PBE0 predicts that Ca4PrO(BO3)3 (space group Cm) has a ΔEf of -3.07 eV per atom.
r2SCAN-L predicts that OsSb2 (space group Pnnm) has a ΔEf of -0.01 eV per atom. Experimentally, OsSb2 (Pnnm) has a formation enthalpy of -22.2 kJ/mol (powder, high-temperature direct synthesis calorimetry).
PBE0 predicts that Cr2SiO4 (space group Fddd) has a spin moment at the Cr site of 3.01 Bohr magnetons.
revPBE gives Tl2S (space group R3) a calculated energy gap of 1.42 eV. Measurements on it find a band gap of 1.12 eV (anti-CdI2-type superstructure, optical absorption).
BEEF-vdW gives L12 Pd3Sn a lattice parameter a of 4.073 Å. In experiments on it, a = 3.967 Å (diffraction).
PET-OMat (a learned potential that was trained on PBE), at its own relaxed structure and not DFT's gives rutile iridium oxide a ΔEf of -0.78 eV per atom. Experimentally, it has a formation enthalpy of -58 kcal/mol, or -0.838 eV/atom (298 K).
GGA-PBE predicts that Cd4As2Br3 (space group Pa-3) has an atomic volume of 30.1 Å³ per atom. When it is measured, the volume is 27.95 Å³/atom (150 K, diffraction).
SCAN predicts that Cs2In2(Te4O10)(TeO3)2 (space group P-1) has a calculated energy gap of 3.45 eV.